Computed values

formula	space group	system	functional	remark	result	experiment
HfPtS2Se2	-	two-dimensional structure	PBEsol	-	CBM depth below vacuum 4.99 eV	-
Ti3PdSi4	Pm, #6	(001) biaxial strain, ε∥ = +2%, ε⊥ = 0	LAK	-	DOS near EF (about ±0.2 eV) 0.581 states/eV per atom	-
Pb4TiRuTa2O12	I4/mmm, #139	-	r2SCAN	-	DOS near EF (about ±0.4 eV) 0.053 states/eV per atom	-
RbO4Cl	F-43m, #216	constrained to the CsO4Cl lattice	PBE	without LO-TO splitting	highest phonon wavenumber at q = 0 (without LO–TO splitting) 1008 cm⁻¹	-
PbTiO2S	P4mm, #99	external pressure of 20 GPa	PW91	-	average volume per atom 14.0 Å3/atom	-
PdPt3O3Te	Pm, #6	-	MACE-MPA-0 (machine-learned potential)	doubtful: it relaxed to a cell whose proportions differ from the given one's by over 8%	compression modulus 71 GPa	-
γ-nickel	-	in the ferromagnetic phase	r2SCAN	-	highest spin magnetic moment among all atomic sites 0.747 μB	Ni (fcc, Fm-3m): ordered moment 0.6 μB (for Ni, 0 K, neutron diffraction)
Ga2AlN3	P3m1	-1.2% biaxial strain in the (10-10) plane	PBE	-	lattice parameter c 15.33 Å; volumetric mass density 5.154 g/cm³; ⟨dNN⟩ 1.924 Å; shortest Ga nearest-neighbour distance 1.942 Å; longest Ga bond length in the first coordination shell 1.969 Å; out-of-plane strain ε⊥ for the (10-10) orientation 0.730 %	-
cubic SrVO3	Pm-3m, #221	in the ferromagnetic phase	PBEsol	-	calculated bandgap energy 0.00 eV	-
ordered LiTa0.5Nb0.5O3	R-3, #148	-0.5% strain applied along the [11-20] axis	PBEsol	doubtful: the result may have an error that comes from the set-up or the analysis	effective mass of electrons 0.60 m₀	-
WSi2	Fm-3m	-	r2SCAN	-	DOS near EF (about ±0.2 eV) 0.736 states/eV per atom	-
CsLiI2	P-3m1	-	PBEsol	without LO-TO splitting	highest phonon wavenumber at q = 0 (without LO–TO splitting) 238 cm⁻¹	-
ZrTaSiPb	Pmmm, #47	external pressure of 12 GPa	PBEsol	-	DOS near EF (about ±0.2 eV) 0.503 states/eV per atom	-
ordered Ta0.5Nb0.5S4	P422, #89	-	PBEsol	-	DOS near EF (about ±0.2 eV) 0.237 states/eV per atom; Hill-averaged shear modulus GH 54.05 GPa; E_Hill 130.3 GPa; elastic modulus C11 169.5 GPa; elastic modulus C12 35.14 GPa; elastic modulus C13 18.41 GPa	-
Cs2PbGeI6	Fm-3m, #225	-	r2SCAN	-	average volume per atom 46.2 Å3/atom	-
zincblende carborundum	-	-2% equibiaxial strain in (001)	PBE+D3	-	lowest optical phonon frequency at Γ (imaginary shown as negative) 804.6 cm⁻¹	-
Bi3SbTe6	Pm, #6	+4.5% equibiaxial strain in (001)	PBE+D3(BJ)	-	average volume per atom 34.4 Å3/atom	-
chalcopyrite silver aluminum ditelluride	-	+1.6% equibiaxial strain in (001)	HSE06@PBE	-	calculated bandgap energy 1.80 eV	unstrained AgAlTe2 (chalcopyrite, I-42d): band gap 2.2 eV
Zr2HgN2	P4mm	-	PBE	-	heat of formation -0.79 eV atom⁻¹	-
ordered Hf0.25Ti0.25Zr0.5O2	C222, #21	-	PBEsol	-	calculated bandgap energy 3.03 eV	-
LiSnTeSe	R3m, #160	-	PET-OMat-S (machine-learned potential)	-	lowest optical phonon frequency at Γ (imaginary shown as negative) 77.40 cm⁻¹	-
Rb3TiF6	I4/mmm, #139	-	PBEsol	-	DOS near EF (about ±0.2 eV) 0.624 states/eV per atom; spin polarization around the Fermi energy 97.49 %; highest spin magnetic moment among all atomic sites 0.877 μB	-
NiCuSn2	Pmma, #51	-	RPBE	-	DOS near EF (about ±0.2 eV) 0.475 states/eV per atom	-
TlPbI3 (thallium lead triiodide)	Cmcm, #63	under +3% shear between [001] and [100]	PBEsol	-	calculated smallest valence-to-conduction band gap at the same k-point 2.070 eV	unstrained TlPbI3 (Cmcm): band gap 2.25 eV (single crystal)